Task: estimate the hybrid DFT (HSE06) result for Cs2CuAsCl6 in Fm-3m.
Answer: computed smallest direct gap 2.719 eV

Q: What does PET-MAD-S 1.6 (machine-learned potential) give for CuCdInO3 in P3m1 (at 20 gigapascals)?
A: The volume is 10.8 Å³ per atom.

Task: estimate the DFT (PBEsol) result for Cd3In in Immm (uniaxially strained by +1.6% along [100], zero transverse strain).
Answer: density of states within about 0.2 eV of the Fermi level 0.335 states/eV per atom, mean Fermi velocity 11.95 10⁵ m/s and uniaxial stress, positive in tension 1.780 GPa

Task: estimate the DFT (LDA) result for HfSi4C3Ge2 in I-4m2 (-3% uniaxial strain along [001], other dimensions held).
Answer: density of states within about 0.2 eV of the Fermi level 0.286 states/eV per atom

Q: What does DFT (PBE) give for YV2Fe4Si6 in Cmcm?
A: The lattice constant a is 8.025 Å, the lattice constant b is 17.25 Å and the lattice constant c is 5.022 Å.

Task: estimate the DFT (PBE) result for ordered AlAs0.8Sb0.2 in R3m.
Answer: volume 24.8 Å³ per atom

Q: What does DFT (PBEsol) give for Au2PdIn3Sn6 in Cm?
A: The mean distance from the Pd site to its 8 nearest neighbours is 2.786 Å.

Q: What does DFT (r2SCAN) give for CsFeGe3O8 in C2?
A: The largest spin moment on one atom is 4.050 μB.

Q: What does PBE+D3(BJ)-ATM give for rutile MoO2 in P42/mnm?
A: The computed band gap is 0.00 eV.

Experimentally, unstrained Ge (4-layer polytype, P63/mmc) has a highest zone-centre phonon of 299 cm⁻¹ (powder, Raman).
Task: estimate the DFT (r2SCAN) result for hexagonal-diamond germanium in P6_3/mmc ((10-10)-plane biaxial strain: +2.4%) (remark: without LO-TO splitting).
Answer: top optical phonon 287 cm⁻¹

Task: estimate the DFT (r2SCAN) result for ordered W0.5Mo0.5N in P3m1.
Answer: density of states within about 0.4 eV of the Fermi level 0.384 states/eV per atom

Task: estimate the DFT (PBEsol) result for an atomically thin sheet of BiSc3Se3Te3 (remark: doubtful).
Answer: ionization potential 5.87 eV